Calculated properties

BaTi(PO4)2 in C2/c, temperature: 300, mass of: Ba, mass: 87.6
functional: Boltzmann equation in the hybrid HSE06, with Ba's mass set to 87.6
wave-like tunneling fraction of κL at 300 K from the HSE06 Boltzmann transport equation with one element's atomic mass altered: 25.02 %
relative contribution of four-phonon processes to the scattering of heat-carrying modes at 300 K, from the HSE06 Boltzmann transport equation with the atomic mass of one element modified: 18.6 %
phonon mean free path at 50% cumulative lattice thermal conductivity at 300 K (BTE, HSE06, one element's mass changed): 2.3 nm
a-axis lattice thermal conductivity at 300 K (BTE, HSE06, atomic mass of one element modified): 1.25 W/m·K
κph,b (300 K, HSE06 BTE, modified mass for one atomic species): 2.53 W/m·K
c-axis lattice thermal conductivity κl at T = 300 K from Boltzmann transport with the HSE06 hybrid functional and a modified mass for one element: 1.78 W/m·K

defect chalcopyrite cadmium indium telluride in I-4
functional: r²SCAN with the gap of HSE06, with independent particles
maximum principal index of refraction at λ = 1550 nm: 2.91

cesium rhenium sulfide Cs4Re6S13 in C2/c
functional: an optimally tuned hybrid (PBE-based, with a spin-orbit correction)
offset of the lowest direct gap above the band gap, calculated with the optimally tuned hybrid: 0.00 eV

cesium rubidium lutetium telluride CsRb2LuTe3 in C2/m
functional: HSEsol
formation energy: -1.31 eV per atom

intermetallic YMg3Rh in Cmcm
functional: r²SCAN
cell volume per atom: 26.3 Å3/atom

MgSiAsP in I2_12_12_1
functional: r²SCAN
total magnetic moment per atom: 0.00 μ_B/atom

hafnium titanium nitride HfTi2N4 in Cmcm, gap: HSE06, wavelength: 193, period: 100, width: 30, height: 150
functional: an index that was given by hand
remark: with an index that was given by hand
extinction ratio of the wire grid at 193 nm: 33.9 dB
wire-grid polarizer transmittance at 193 nm: 27 %
film n at 193 nm: 2.22
k (film, λ = 193 nm): 1.46

Al2Te2Se in Imm2
functional: phonons at Γ and the response to a field (r²SCAN+rVV10)
total (electronic + ionic) dielectric constant passed to AMSET: 8.9
effective polar optical phonon energy: 32 meV

silver hafnium fluoride Ag2HfF7 in Cmcm
functional: r²SCAN
ρ: 5.84 g/cm3
ΔE vs. competing phases: 107 meV/atom
cohesive energy: 4.41 eV per atom

FeGaO3 (gallium ferrite) in R-3
functional: r²SCAN+U
incompressibility: 225 GPa
measured: FeGaO3 (R3c): bulk modulus = 223 GPa (powder, synchrotron X-ray diffraction in a diamond anvil cell)

barium lanthanum iron oxide BaLaFeO4 in I4mm, (100) slab
functional: r²SCAN
ionisation energy: 3.79 eV

GeP2S6 in R3
functional: r²SCAN+rVV10
incompressibility: 28 GPa

magnesium zinc tin oxide MgZnSnO4 in P4_122, temperature: 300, grain: 20
functional: r²SCAN
c-axis phonon thermal conductivity κph at T = 300 K (Boltzmann transport equation, r²SCAN meta-GGA): 16.01 W/m·K

iridium tin antimonide Ir2SnSb in P-6m2
functional: r²SCAN+rVV10
rigidity modulus: 70 GPa
elastic modulus: 186 GPa

MoSe2 (molybdenum diselenide) in R3m
functional: Boltzmann equation in r²SCAN+rVV10
remark: relaxed again to a volume 10% larger than its try's
relative coherence contribution to the lattice thermal conductivity at 300 K (BTE, r2SCAN): 0.07 %
ratio of maximum to minimum directional lattice thermal conductivity at 300 K from the Boltzmann transport equation with the r2SCAN functional: 19.61
r2SCAN BTE phonon thermal conductivity κph in the direction of poorest heat conduction at 300 K: 2.53 W/m·K
mean relative phonon linewidth at 300 K (BTE, r2SCAN): 0.31 %
average κL at 300 K (BTE, r2SCAN): 33.98 W/m·K
measured: MoSe2 (P63/mmc): thermal conductivity = 30 W/(m K) (in the basal plane, 295 K, frequency-domain magneto-optical Kerr effect)

YPdGa in Pnma
functional: PBEsol
majority-minus-minority spin polarisation of the current: 0.00 %

Ag2MgSiS4 in Pc, carriers: electrons
functional: HSE06
smallest HSE06 direct gap between the first and second conduction bands near the band edge (up to 5 eV): 1.06 eV

defect chalcopyrite zinc gallium telluride (100)
functional: r²SCAN+rVV10
surface energy σ: 0.55 J m⁻²

TmVO4 in I41/a
functional: r²SCAN
formation energy: -3.31 eV per atom

BaGa2O(PO4)2 in C2
functional: r²SCAN+U
ρ: 4.35 g/cm3
ΔE vs. competing phases: 92 meV/atom

FePtSbO6 in P-31c
functional: r²SCAN+U
largest atomic magnetic moment: 4.06 μB
spontaneous magnetization: 0.00 T
FM stabilisation energy against the most favourable competing order: -18 meV per magnetic atom

MgZnTeSe in R3m
functional: r²SCAN+rVV10
r2SCAN-BTE κl ∥ a at 300 K: 14.95 W/m·K
κL along b at 300 K (r2SCAN, phonon BTE): 14.95 W/m·K
c-axis phonon thermal conductivity κph at T = 300 K (Boltzmann transport equation, r²SCAN meta-GGA): 11.13 W/m·K
mean free path above which phonons carry half of the heat at 300 K (Boltzmann transport, r²SCAN): 115.7 nm
lattice contribution to the thermal conductivity at 300 K (directional average, single isotope per element, r2SCAN + BTE): 14.31 W/m·K
Γ_4ph/Γ_total of heat-carrying phonons at 300 K (r2SCAN, BTE): 16.0 %

manganese chromium selenide Mn3CrSe6 in R-3, (0001) slab
functional: r²SCAN
electron work function: 4.52 eV

rutile NbO2 in P42/mnm
functional: r²SCAN
incompressibility: 254 GPa
measured: NbO2 (tetragonal, I41/a): bulk modulus = 235.8 GPa (298 K, adiabatic, Hill average from single-crystal constants, ultrasonic pulse)

SrSiN2 in P2_1/c
functional: G₀W₀@r²SCAN
calculated smallest direct gap from G₀W₀, neglecting the electron–hole interaction: 4.73 eV

cadmium beryllium selenide CdBeSe2 in I-42d
functional: HSE06
calculated lowest direct bandgap: 2.78 eV
ρ: 5.23 g/cm3
ΔE vs. competing phases: 35 meV/atom

TiGeO4 in Cmmm, temperature: 300
functional: Boltzmann equation in the hybrid HSE06
average lattice thermal conductivity at 300 K from the Boltzmann transport equation (HSE06): 19.05 W/m·K
LTC in the most thermally resistive direction at 300 K from the phonon Boltzmann equation at the HSE06 level: 14.15 W/m·K
max-to-min anisotropy ratio of the phonon thermal conductivity at 300 K from HSE06 BTE calculations: 1.90
mean relative phonon linewidth at 300 K (BTE, HSE06): 2.41 %
κC/(κP + κC) at 300 K (phonon BTE, HSE06): 2.57 %

Sc2SnTe4 in C2/m, temperature: 300
functional: HSE06
four-phonon scattering fraction for heat-carrying phonons at 300 K (BTE, HSE06): 11.1 %
cutoff MFP giving half of the total lattice thermal conductivity at 300 K by the BTE with the HSE06 hybrid functional: 12.9 nm

ordered Mg0.5Zn0.5S in P-4m2
functional: Boltzmann equation in the hybrid HSE06
κC/(κP + κC) at 300 K (phonon BTE, HSE06): 1.00 %
max-to-min anisotropy ratio of the phonon thermal conductivity at 300 K from HSE06 BTE calculations: 1.25
lowest principal lattice thermal conductivity κ_lat at T = 300 K with the HSE06 hybrid functional: 14.9 W/m·K
mean relative phonon linewidth at 300 K (BTE, HSE06): 0.90 %
average lattice thermal conductivity at 300 K from the Boltzmann transport equation (HSE06): 17.45 W/m·K

intermetallic ZrW2 in Fd-3m
functional: Ziman's formula (on r²SCAN's electron-phonon coupling, with PBEsol's spin-orbit correction)
d ln ρe-ph/dT at T = 300 K (r2SCAN, SOC-corrected where applicable): 0.364 % per K

ordered Hg0.2Cd0.8S in R3m
functional: r²SCAN
rigidity modulus: 17 GPa
elastic modulus: 45 GPa

titanium niobium carbide Ti5NbC3 in C2/m
functional: r²SCAN
cell volume per atom: 13.3 Å3/atom